Calculated properties

AM05 gives the (100) facet of polar orthorhombic hafnia (Pca2_1) (7.8 Å film) a conduction band minimum below the vacuum level of 2.90 eV. Experimentally, HfO2 (phase not stated) has an electron affinity of 2.5 eV. optB88-vdW gives HfMoN2 (P-6m2) a density of states within about 0.4 eV of the Fermi energy of 0.282 states/eV per atom. GGA-PBEsol predicts that HfSnGeSiO8 (P-1) (remark: doubtful: it includes the strain energy of another functional's geometry) has an E_f of -2.39 eV atom⁻¹. PET-OMat-S (machine-learned potential) gives the point defect As_i (q = 0) in Ga3AlAs4 (P1) (32-atom cell, from the pure elements) a defect formation enthalpy ΔHf of 3.20 eV. r²SCAN predicts that the (001) surface of CoPt (P2/m) (6.5 Å film) (remark: doubtful: it includes the strain energy of another functional's geometry) has a surface energy per unit area of 1.78 J m-2. GGA-PBEsol gives the (0001) surface of α-Fe2O3 (R-3c) (8.8 Å film) (remark: doubtful) a surface energy per unit area of 1.36 J m-2. Measurements on Fe2O3 (R-3c) find a mean surface energy of 1.357 J/m². GGA-PBEsol predicts that orthorhombic iron diselenide has an E_f of -0.47 eV atom⁻¹. Experimentally, FeSe2 (Pnnm) has a formation enthalpy of -108.7 kJ/mol (powder, 298.15 K, assessed thermochemical data). GGA-PBEsol predicts that the (001) facet of iron pyrite (FeS2) (8.0 Å film) (remark: doubtful) has a surface energy per unit area of 1.38 J m-2. WC gives a (010)-oriented slab of TiRuO4 (about 13 Å thick ({110} on the underlying tetragonal axes)) a magnetic moment of 0.11 μ_B/atom. MACE-MPA-0+D3(BJ) (machine-learned potential) gives a 2D slab of TlGaSeTe (R3m) (1 layer) a cleavage energy of 0.38 J m-2. HSE06@PBE predicts that the (110) surface of rock-salt PbSe (Fm-3m) (17.5 Å film) has a calculated Eg^dir of 1.115 eV. Experiment gives bulk PbSe (rocksalt, Fm-3m) a smallest direct gap of 0.29 eV (300 K, direct). GGA-PBE predicts that the (11-20) facet of PdAu (R-3m) (8.5 Å film) has a density of states within about 0.2 eV of the Fermi energy of 1.005 states/eV per atom. r2SCAN+rVV10 gives the (0001) surface of hexagonal Gd2O3 (P-3m1) (17.5 Å film) (remark: doubtful: it includes the strain energy of another functional's geometry) a surface energy per unit area of 1.09 J m-2. GGA-PBE gives the point defect Ga_Si (site 2 of 2) in GeSi3O8 (C2) (1 in 6) a length of lattice vector a of 7.310 Å, a b lattice parameter of 7.282 Å, a c-axis lattice parameter of 7.114 Å, a mean distance between the dopant and its 4 nearest neighbours of 1.832 Å and a relative change in mean atomic volume of 2.689 %. PBE+D3(BJ) predicts that a 2D slab of WSSe (P-3m1) (5 layers) has an average nearest-neighbor distance of 2.453 Å, a distance between the outermost atomic planes of 28.25 Å and an average interlayer spacing of 6.246 Å. optB88-vdW gives a 2D slab of W2SSe3 (C2/m) (1 layer) an average electron effective mass of 0.37 m_e. GGA-PBE gives the (11-20) facet of NbSiC2 (R3m) (9.6 Å film) a work function Φ of 3.93 eV. GGA-PBE gives the (110) facet of HfTiN2 (P4/mmm) (6.6 Å film) a work function Φ of 2.47 eV. PBEsol+D3(BJ) gives Ga2AlSb3 (Imm2) a calculated Eg of 0.54 eV. GGA-PBEsol gives the (11-20) facet of delafossite PdCoO2 (4.2 Å film) a surface energy per unit area of 1.79 J m-2. PBE+D4 gives a 2D slab of In2TeSe (R3m) (2 layers) (remark: doubtful) a conduction band minimum below the vacuum level of 4.25 eV. MACE-MPA-0+D3(BJ) (machine-learned potential) gives the point defect O_i (q = 0) in beta-H2CdO2 (under -1.6% of biaxial strain in the (0001) plane (on the ordered crystal's own axes), 45-atom cell, from the pure elements) a defect formation enthalpy ΔHf of 0.72 eV. GGA-PBEsol gives a neutral Sc vacancy in Y3Sc2InN6 (P2/m) (24-atom cell) an average displacement of first-nearest-neighbor atoms away from the defect site of 0.198 Å and a maximum displacement of a host atom from its unrelaxed position of 0.246 Å. r²SCAN gives the point defect V_Al (q = 0) (site 2 of 2) in ScInAl2O6 (R3) (40-atom cell) a total spin moment ms of the cell of 3 Bohr magnetons and a largest local spin magnetic moment μ_spin of 0.514 Bohr magnetons. GGA-PBE gives GeSiN2O (P2_1) a length of lattice vector a of 5.410 Å, a b lattice parameter of 5.027 Å, a c-axis lattice parameter of 5.429 Å, a ρ_calc of 3.644 g cm⁻³, an average nearest-neighbor distance of 1.707 Å and a conventional-cell β of 116.7 deg. PET-OMat-S (machine-learned potential) gives P substituting for C (next to 4 Si) in GeSi2C2Sn (P3m1) (1 in 8) a ΔE_sub of -1.15 eV. r²SCAN gives a 2D slab of ZrSSe (Cm) (1 layer) (remark: doubtful) a VBM depth below vacuum of 6.36 eV. GGA-PBEsol predicts that the (11-20) surface of NbCu (P63/mmc) (8.0 Å film) has an average nearest-neighbor distance of 2.391 Å, a distance between the top and bottom atomic planes of the slab of 5.915 Å and a smallest interatomic separation of 2.331 Å. GGA-PBE predicts that the point defect H_i (q = 0) in silica (SiO2) (P1) (24-atom cell) has a total spin moment ms of the cell of 1 Bohr magnetons. GGA-PBEsol gives delta′-dititanium nitride a length of lattice vector a of 4.112 Å, a c-axis lattice parameter of 8.780 Å, a ρ_calc of 4.909 g cm⁻³, an average nearest-neighbor distance of 2.034 Å and a smallest interatomic separation of 2.034 Å. Measurements on it find a = 4.198, c = 8.591 Å (delta', ThSi2 type, 298 K, composition about 38 at.% N). Measurements on Ti2N (P42/mnm) find a density of 4.913 g/cm³ (X-ray density). r²SCAN predicts that Hf2Ni8As3P (Amm2) has a V/N of 12.7 Å3/atom. r²SCAN gives the point defect P_Ga (q = 0) (site 2 of 3) in Ga6P3Sb2As (P1) (48-atom cell) an average displacement of first-nearest-neighbor atoms away from the defect site of 0.034 Å and a maximum displacement of a host atom from its unrelaxed position of 0.264 Å.